Calculated properties

HgZn2Te3 (#156) (strained +3.6% in shear between [1-100] and [11-20]) was studied in Stillinger-Weber (force field), where its lowest optical phonon at the zone centre (negative if imaginary) equals 36.92 cm⁻¹.
Within DFT-LDA, Ca4Ru (Pm-3m) (remark: doubtful: it includes the strain energy of another functional's geometry) is found to have an energy of formation of 0.2 eV/atom.
Within HSE06 hybrid DFT, V5Pt (#12) (constrained to the Ta5Pt lattice) is found to have a density of states within about 0.2 eV of the Fermi level of 0.744 states/eV per atom.
rhombohedral BaTiO3 (R3m) (-0.8% biaxial strain in the (11-20) plane) was studied in DFT (PBEsol) (remark: without LO-TO splitting), where its top optical phonon equals 509 cm-1. In experiments on unstrained BaTiO3 (R3m), the highest zone-centre phonon is 522 cm⁻¹ (single crystal, Raman scattering).